First-principles data

Formula	Symmetry	System	Functional	Remark	Result	experiment
Sb₂Se₂Te	R3m	I_Te center, 14.3% I-doped, under -1% (0001) epitaxial strain	PBE+D3(BJ)	-	lattice constant a 4.067 Å; lattice constant c 29.16 Å; mean distance from the doped site to its 3 nearest neighbours 3.159 Å; change in volume per atom 0.907 %	-
S₄SnZr	P2/m	-	PBE+D3(BJ)	-	shear modulus (Hill average) 22.21 GPa; Young's modulus (Hill average) 55.65 GPa; Poisson's ratio (Hill average) 0.252	-
wurtzite AsGa	P6₃mc	-	GFN1-xTB (tight binding)	-	volume 24.1 Å³ per atom	AsGa (F-43m): volume = 22.59 Å³/atom (diffraction)
Hf4Zr3ScSi4Ge4	Cm	-	RPBE	-	density of states within about 0.4 eV of the Fermi level 0.325 states/eV per atom	-
BiF₄Na(11-20) surface	R-3m	8.2 Å thick film	DFT (PBE)	-	mean distance to the nearest neighbour 2.262 Å; distance between the film's outermost nuclei 6.365 Å; shortest distance between two atoms 2.221 Å	-
Mg2Mn2N	Cmmm	Cd substituting for Mn (12-fold site), 1 in 12	DFT (PBEsol)	-	density of states within about 0.4 eV of the Fermi level 0.648 states/eV per atom; spin polarisation near the Fermi level -7.01 %; net spin moment of the cell 3.64 μB; largest spin moment on one atom 3.833 μB	-
Sn3SiGe4	P3m1	Al substituting for Si, 1 in 4	DFT (PBE)	-	lattice constant a 4.290 Å; lattice constant c 14.11 Å; mean distance from the doped site to its 4 nearest neighbours 2.599 Å; change in volume per atom 0.602 %	-
Li₄OS	P4/mmm	-	DFT (PBE)	-	mean electronic relative permittivity 3.596; long-wavelength refractive index (mean over directions) 1.896; birefringence (extraordinary less ordinary index) 0.009	-
CdCr₂Se₄	I4₁/amd	Ti_Cr center, 1 in every 8 substituted	DFT (PBEsol)	-	substitution energy -1.34 eV	-
BSi₂Ti₆	P-62m	neutral V_Ti center (14-fold site), 27-atom cell, μi = μi(pure element)	DFT-LDA	doubtful: it includes the strain energy of another functional's geometry	formation energy 4.17 eV	-
Cd₂Mg₃O₆Zn	P1	-	DFT (r2SCAN)	-	density 4.796 g/cm³; mean distance to the nearest neighbour 1.997 Å; lattice constant a 5.826 Å; lattice constant b 5.830 Å; lattice constant c 6.354 Å; mean distance from Zn to its 4 nearest neighbours 2.019 Å	-
ordered WSe₁.₅Te₀.₅	P3m1	P_Te center, 1 in every 4 substituted	DFT (PBE)	doubtful: the moment doesn't fit the electron count, so bands are partly filled on this k-mesh	net spin moment of the cell 0.685 μB; largest spin moment on one atom 0.159 μB	-
As₂GaIn₂N	Imm2	-	DFT (PBEsol)	-	formation energy -0.05 eV per atom	-
S₂Se₂TeZn₅(11-20) surface	R3m	7.9 Å thick film	DFT (PBEsol)	-	surface energy 0.32 J/m²	-
NiSe₂Zn	R-3m	In_Zn center, -1.6% (0001) biaxial strain ({111} of the parent cubic lattice), 1 out of 7 replaced	DFT (r2SCAN)	-	density of states within about 0.4 eV of the Fermi level 0.607 states/eV per atom	-
CoPW(100) surface	Pnma	8.7 Å thick film	DFT (PBE)	-	density of states within about 0.2 eV of the Fermi level 0.815 states/eV per atom	-
GaN	-	film with its surfaces parallel to the (10-10) planes, approximately 11 Å thick, with Sc on the outermost Ga sites	DFT (PBEsol)	-	electron affinity 2.21 eV	-
KPt2Se3	R-3m	neutral Se vacancy, 24-atom cell, from the pure elements	LAK	doubtful: it includes the strain energy of another functional's geometry	formation energy 2.48 eV	-
IrTe₂(100) surface	C2/m	10.0 Å thick film	DFT (r2SCAN)	-	work function 4.85 eV	IrTe2 (P-3m1): work function = 5.3 eV (single crystal, (001) face, 298 K, photoemission secondary-electron edge)
Te	C2	-	DFT (PBE)	-	volume 35.1 Å³ per atom	Te (P3121): volume = 33.99 Å³/atom (diffraction)
Si₄TiV(001) surface	P2/c	4.1 Å thick film	r2SCAN+rVV10	-	density of states within about 0.2 eV of the Fermi level 0.638 states/eV per atom	-
Al₅Ni₂(100) surface	C2/m	13.3 Å thick film	EAM (force field)	-	surface energy 1.41 J/m²	-
CuPt-ordered In₀.₅Ga₀.₅Sb(11-20) surface	-	4.5 Å thick film	vdW-DF-cx	-	theoretical smallest direct gap 1.429 eV	bulk In0.5Ga0.5Sb (alloy, F-43m): band gap = 0.34 eV
Al₂O₃(11-20) surface	R3m	6.0 Å thick film	DFT (r2SCAN)	-	surface energy 1.31 J/m²	Al2O3 (phase not stated): mean surface energy = 0.905 J/m² (face)